First-principles data

Calculations on RhTc2O8 (C2/m) with HSE06 yield a theoretical energy band gap of 0.32 eV. With HSE06, we obtain for erbium antimonide (ErSb) (Pm-3m) (remark: 4f levels left out) a theoretical energy band gap of 0.00 eV. Calculations on BaMgS2 (P4/nmm) with HSE06 yield a theoretical energy band gap of 2.96 eV. With HSE06, we obtain for C9H14Br4 (P-1) a theoretical energy band gap of 4.80 eV. With HSE06, we obtain for RbPbGaF6 (P312) a theoretical energy band gap of 5.76 eV. With r2SCAN, we obtain for ScZrAu2 (P4/mmm) a theoretical energy band gap of 0.00 eV. With r2SCAN+rVV10, we obtain for C16H12Cl2O4 (P-1) a theoretical energy band gap of 3.59 eV. With HSE06, we obtain for KNa2YSi6O15 (Imma) a theoretical energy band gap of 6.71 eV. With r2SCAN+rVV10, we obtain for C8H7IO2Ru (P-1) a theoretical energy band gap of 2.56 eV. Calculations on Nb3MnRh4 (Pmma) with r2SCAN yield a theoretical energy band gap of 0.00 eV. With HSE06, we obtain for CuMnZrS4 (Imma) a theoretical energy band gap of 0.00 eV. With HSE06, we obtain for RbNpSeS (R3m) a theoretical energy band gap of 1.55 eV. Calculations on Cs2VSe3 (Cmcm) with HSE06 yield a theoretical energy band gap of 1.38 eV. Calculations on BaPt2In (P6_3/mmc) with r2SCAN yield a theoretical energy band gap of 0.00 eV. With HSE06, we obtain for Cs2TaI6 (Fm-3m) a theoretical energy band gap of 1.00 eV. With HSE06, we obtain for Rb3Ba2PuO6 (C2/m) a theoretical energy band gap of 3.05 eV. Calculations on Ca6Sn2O (Fm-3m) with HSE06 yield a theoretical energy band gap of 0.65 eV. With HSE06, we obtain for Sc2CrTeO8 (Cmmm) a theoretical energy band gap of 2.21 eV. Calculations on Cs2Ag3Br5 (C2/m) with r2SCAN+rVV10 yield a theoretical energy band gap of 2.33 eV. Calculations on ScMo (P4/nmm) with r2SCAN yield a theoretical energy band gap of 0.00 eV. With HSE06, we obtain for Fr3MnO4 (Imm2) a theoretical energy band gap of 3.77 eV. With HSE06, we obtain for BaAu2SnSe4 (C2221) a theoretical energy band gap of 1.37 eV. With HSE06, we obtain for EuRe2O8 (P-3m1) a theoretical energy band gap of 1.05 eV. With HSE06, we obtain for CaMgPt2Ge2 (P-3m1) a theoretical energy band gap of 0.00 eV. Calculations on NaDyP2S6 (P-1) with HSE06 (remark: 4f levels left out) yield a theoretical energy band gap of 3.57 eV. Calculations on Bi2Cr3O8 (P6_3mc) with HSE06 yield a theoretical energy band gap of 0.31 eV. With r2SCAN, we obtain for manganese thiogallate (MnGa2S4) (I-42m) a theoretical energy band gap of 1.78 eV. As measured, MnGa2S4 (I-4) has a band gap of 3.47 eV (single crystal, in the basal plane, spectroscopic ellipsometry). Calculations on NaBaLaH6 (P3) with r2SCAN yield a theoretical energy band gap of 3.05 eV. Calculations on Mg5CuAg2 (Pbam) with r2SCAN yield a theoretical energy band gap of 0.00 eV. With HSE06, we obtain for ZnInAsSe (R3m) a theoretical energy band gap of 1.03 eV. Calculations on Ba2IrBiN (P4/mmm) with r2SCAN+rVV10 yield a theoretical energy band gap of 0.00 eV. With HSE06, we obtain for RbK2TbV2O8 (P-3m1) (remark: 4f levels left out) a theoretical energy band gap of 4.98 eV.